DFT results

Q: What does r2SCAN give for SrCaGaTaO6 (I-4)?
A: The calculated smallest direct gap is 4.725 eV.

Q: What does PET-OMAD-S (machine-learned potential) give for Bi2O3 (P-3m1) (at 3 GPa) (remark: without LO-TO splitting)?
A: The highest-frequency Γ mode without LO–TO splitting is 417 cm⁻¹.

Task: estimate the SevenNet-l3i5+D3(BJ) (machine-learned potential) result for ordered Al0.75In0.25N (P-43m) (P-43m-type ordering).
Answer: cell volume per atom 11.5 Å³ per atom

Task: estimate the PBE result for Ga2Pb (Fd-3m).
Answer: ΔH_f 0.03 eV atom⁻¹

Q: What does MACE-MPA-0+D3(BJ) (machine-learned potential) give for tetragonal BiOCl (P4/nmm) (+3% uniaxial strain along [110])?
A: The cell volume per atom is 18.7 Å³ per atom.
Experimentally, unstrained BiOCl (P4/nmm) has a volume of 18.52 Å³/atom (diffraction).

Task: estimate the MACE-MPA-0 (machine-learned potential) result for ZnGeO3 (C2/m).
Answer: ΔH_f -1.65 eV atom⁻¹

Task: estimate the PBE+D3(BJ) result for TaMoSe4 (P-6m2) (under biaxial strain of -2.25% in the (0001) plane).
Answer: cell volume per atom 19.8 Å³ per atom

Task: estimate the r2SCAN result for K5CsS6 (Amm2) (remark: doubtful).
Answer: direction-averaged hole mass m_h (harmonic mean) 2.929 m_e